DFT results

When As substituting for S (site 7 of 7) in Sn4S7Se in Pm (1 in 14) is calculated with r²SCAN+rVV10, the theoretical E_LUMO − E_HOMO is 0.000 eV.

When γ-InSe is calculated with PBE0, the theoretical band-gap energy is 1.51 eV. Experimentally, it has a band gap of 1.22 eV (modulated reflectance at room temperature).

When neutral V_Ag in hcp Ag (36-atom cell) is calculated with PBEsol, the average outward displacement of the defect's nearest neighbors is -0.026 angstrom and the displacement d_max of the most displaced host atom is 0.027 angstrom.

We ran PBE0 on the yttrium scandium aluminum nitride YSc3AlN5 in Cm, No. 8 and found that its theoretical widest gap in the density of states around E_F is 1.952 eV and its theoretical E_LUMO − E_HOMO is 1.952 eV.

When neutral V_Ga (site 1 of 2) in gallium aluminum nitride Ga2AlN3 in P3m1, No. 156 (24-atom cell, from the pure elements) is calculated with PW91 (remark: doubtful: it includes the strain energy of another functional's geometry), the E_f is 6.73 eV.

When the β-SnF2 (001) surface in P212121, No. 19 (8.2 Å film) is calculated with PBEsol, the mean nearest-neighbour distance is 2.074 angstrom, the film thickness t from the outermost nuclear positions is 6.903 angstrom and the minimum interatomic distance is 2.071 angstrom.

When the vanadium molybdenum cobalt silicide VMo3Co4Si4 in P-43m, No. 215 is calculated with PBE, the cell volume per atom is 14.0 Å³/atom.

We ran r2SCAN on a slab model of the (001) surface of W (about 14 Å thick, with Ta for the outermost W) and found that its density of electronic states g(E) within roughly 0.2 eV on either side of the Fermi level is 0.814 states/eV per atom.

When the (100) surface of HfTiO4 in P-421m (7.1 Å film) is calculated with AM05 (remark: doubtful: it includes the strain energy of another functional's geometry), the surface formation energy is 1.07 J/m2.

When ordered Ge1.5Sn1.5N4 in Pm, No. 6 is calculated with PBEsol, the cell volume per atom is 14.4 Å³/atom.

We ran PBE+D3 on the cesium potassium magnesium fluoride CsKMg2F6 in Fm-3m, No. 225 and found that its electron effective mass is 0.48 m₀.

We ran PBE on O_N (site 2 of 2) in Zr4CN3 in R-3m, No. 166 (8.33% O) (remark: doubtful: the k-mesh, or the interpolation on it, may be too coarse) and found that its density of electronic states g(E) within roughly 0.4 eV on either side of the Fermi level is 0.282 states/eV per atom.

When the ordered Ge0.5Si0.5O2 (110) surface in C2221, No. 20 (15.2 Å film) is calculated with r2SCAN (remark: doubtful: it includes the strain energy of another functional's geometry), the surface formation energy is 0.99 J/m2.

We ran PBEsol on the WGeSi (110) surface in I4mm, No. 107 (6.9 Å film) and found that its surface formation energy is 2.20 J/m2.

When the (10-10) face of ruthenium boride Ru2B3 in P63/mmc, No. 194 (7.5 Å film) is calculated with PBEsol, the work function φ is 5.13 eV.

When the Al2B3N5 (100) surface in C2, No. 5 (12.5 Å film) is calculated with HSE06@PBE, the ionization energy is 6.53 eV.

We ran PBEsol on In_Zn in ordered Cd0.75Zn0.25Se in P-43m, No. 215 (1 in 4) and found that its theoretical widest gap in the density of states around E_F is 0.460 eV and its theoretical E_LUMO − E_HOMO is 0.000 eV.

When the (100) face of hafnium nickel silicide HfNi2Si2 in I4/mmm, No. 139 (5.6 Å film) is calculated with PBEsol, the work function φ is 4.67 eV.

We ran LAK on neutral Cr_Cu in copper chromium oxide CuCrO2 in C2/m, No. 12 (32-atom cell) and found that its net spin magnetization integrated over the cell is 4.999 Bohr magnetons and its largest on-site spin moment is 3.964 Bohr magnetons.

We ran SevenNet-l3i5 (machine-learned potential) on Si3GeSn2 in P3m1 and found that its softest optical mode frequency at q = 0 (negative if unstable) is 48.92 1/cm.

We ran PBEsol on Ti substituting for In (site 1 of 2) in AgCuIn2Te4 in I-4 (1 in 8) and found that its lattice parameter a is 6.293 angstrom, its unit-cell parameter c is 12.56 angstrom, its doped-site bond distance d_avg, averaged over the 4 nearest neighbours is 2.672 angstrom and its per-atom volume change ΔV/V_0 is -0.867 %.

We ran r2SCAN on NaInSi2O6 pyroxene (remark: doubtful: it includes the strain energy of another functional's geometry) and found that its enthalpy of formation is -2.66 eV per atom.

We ran PBEsol on the orthorhombic LaRhO3 (001) surface (10.9 Å film) and found that its mean nearest-neighbour distance is 2.080 angstrom, its film thickness t from the outermost nuclear positions is 9.864 angstrom and its minimum interatomic distance is 1.978 angstrom.

When the silver fluoride AgF2 in P21/c, No. 14 is calculated with r²SCAN+D3(BJ), the density of electronic states g(E) within roughly 0.2 eV on either side of the Fermi level is 0.492 states/eV per atom.